DFT results

Within DFT (LDA), an ultrathin sheet of VHf2S4Te2 (C2/m) (2 monolayers) is found to have a magnetic moment of 0.17 μB per atom.
A (100) slab of CuTa2O6 (copper(II) tantalate) (Imm2) (11.3 Å thin film) was studied in DFT-PBEsol, where its surface energy equals 1.01 J/m².
Within DFT-HSE06, a neutral vacant In site in In3NiMg3Ge2 (P31m) (27 atoms per supercell) is found to have a density of states within about 0.4 eV of the Fermi level of 0.281 states/eV per atom.
A slab cut parallel to the (100) plane of CuSrO2 (approximately 9 Å thick, with Ni on the outermost Cu sites) was studied in DFT-HSE06, where its density of states within about 0.2 eV of the Fermi level equals 0.140 states/eV per atom, its spin polarisation near the Fermi level equals 0.62 % and its largest spin moment on one atom equals 0.720 μB.
The (110) surface of AuAg5 (P4/mmm) (4.1 Å film) was studied in r2SCAN+SOC (remark: doubtful: it includes the strain energy of another functional's geometry), where its surface energy equals 1.06 J/m².
HfZrS4 (P2/m) was studied in rev-vdW-DF2, where its energy of mixing from HfS2 and ZrS2 in the R-3m structure equals 0.777 meV/atom.
Within r2SCAN+D3(BJ), Ga2In2Se3Te (Pm) is found to have a calculated band gap of 0.72 eV.
Within DFT-r2SCAN, a (101) slab of Mo4WNb5 (P4/mmm) (9.4 Å thin film) is found to have a mean distance to the nearest neighbour of 2.663 Å and a distance between the film's outermost nuclei of 8.539 Å.
Within DFT (LDA), Ga10Al6PSe13S2 (P3m1) (far pair) (remark: doubtful: it includes the strain energy of another functional's geometry) is found to have an interaction energy of the pair (negative for attraction) of -0.363 eV.
BaSrH2Br4 (Pm) was studied in rSCAN, where its electron effective mass equals 0.71 electron masses.
A (010) slab of Ag5Au6Ge (C2/m) (4.3 Å thin film) was studied in HSE12s, where its work function equals 4.44 eV.
Sc at the Sn position (site 2 of 2) in SnS2 (stannic sulfide) (R-3m) (on 1 of 12 sublattice sites) was studied in DFT (LDA), where its calculated widest gap near the Fermi level equals 0.794 eV and its calculated gap between filled and empty levels equals 0.000 eV. Experiment gives undoped SnS2 (P-3m1) a band gap of 2.14 eV (300 K, optical absorption).
Within MGGAC, the (100) surface of CsCo2P2 (I4/mmm) (3.6 Å film) is found to have a density of states within about 0.2 eV of the Fermi level of 1.095 states/eV per atom.
A neutral vacant Ti site in Cu4RhTi (F-43m) (24 atoms per supercell) was studied in DFT-HSE06, where its density of states within about 0.4 eV of the Fermi level equals 0.498 states/eV per atom.
Ca2Sr2SO3 (Imm2) was studied in DFT-PBEsol, where its mean electronic relative permittivity equals 4.307 and its long-wavelength refractive index (mean over directions) equals 2.075.
Rb2FrBr3 (P-3m1) was studied in DD-RSH-CAM, where its calculated widest gap near the Fermi level equals 7.346 eV and its calculated gap between filled and empty levels equals 7.346 eV.
Within DFT-PBEsol, the (11-20) surface of Sr2AuAl (R3m) (4.5 Å film) (remark: doubtful) is found to have a density of states within about 0.2 eV of the Fermi level of 0.921 states/eV per atom.
Within SCAN+rVV10, a (010) slab of NiSbAs (Pmn2_1) (9.8 Å thin film) (remark: doubtful) is found to have a work function of 4.63 eV.
Within r2SCAN-L, RuCuNiPt (Imm2) (remark: doubtful) is found to have a density of states within about 0.4 eV of the Fermi level of 1.354 states/eV per atom.
Within DFT-PBEsol, Cd3ZnMg4S8 (P1) is found to have a volume of 22.9 Å³ per atom.
Within AM05, a (010) slab of Ag2FeLa5 (Pbam) (18.3 Å thin film) is found to have a density of states within about 0.2 eV of the Fermi level of 1.098 states/eV per atom.
Within DFT-r2SCAN, Pb substituting for Mg (next to 9 In and 3 Mg) in Mg4In3 (P63/m) (1 in 16) is found to have a density of states within about 0.4 eV of the Fermi level of 0.413 states/eV per atom.
A (11-20) slab of SnPb2STe2 (P3m1) (8.8 Å thin film) was studied in DFT-PBEsol, where its electron affinity equals 3.79 eV.
Within DFT-r2SCAN, GaIn7P7Sb (Cm) is found to have a calculated gap between filled and empty levels of 0.181 eV.
A (10-10) slab of AlNi3Ta2 (P6_3/mmc) (12.6 Å thin film) was studied in DFT-PBEsol, where its surface energy equals 2.89 J/m².
The (11-20) surface of ZrTiAs2 (P63mc) (3.7 Å film) was studied in DFT-r2SCAN, where its mean distance to the nearest neighbour equals 2.534 Å, its distance between the film's outermost nuclei equals 2.434 Å and its shortest distance between two atoms equals 2.501 Å.
A (0001) film of Ti6Bi2N (about 14 Å thick (on the ordered crystal's own axes), with Sb for the outermost Bi) was studied in DFT (LDA), where its magnetic moment equals 0.00 μB per atom.
A neutral vacant Al site in Al2BaSe2Te2 (Cccm) (28 atoms per supercell) was studied in DFT-PBEsol, where its net spin moment of the cell equals 1 μB and its largest spin moment on one atom equals 0.246 μB.
A (100) slab of SrTe2 (I4/mcm) (3.5 Å thin film) was studied in mBEEF (remark: doubtful: it includes the strain energy of another functional's geometry), where its surface energy equals 0.43 J/m².
Zn2SnSiN4 (Pmn21) was studied in DFT-r2SCAN, where its density equals 5.889 g/cm³, its mean distance to the nearest neighbour equals 1.858 Å, its lattice constant a equals 6.353 Å, its lattice constant b equals 5.628 Å, its lattice constant c equals 5.261 Å and its mean distance from Si to its 4 nearest neighbours equals 1.755 Å.
A (101) slab of Al3NiRh2 (P4/mmm) (11.2 Å thin film) was studied in DFT-r2SCAN, where its mean distance to the nearest neighbour equals 2.472 Å, its distance between the film's outermost nuclei equals 10.02 Å and its shortest distance between two atoms equals 2.356 Å.
CuAgO2 (P2_1/c) was studied in PBEsol+D3 (remark: doubtful: it includes the strain energy of another functional's geometry), where its formation energy equals -0.45 eV per atom.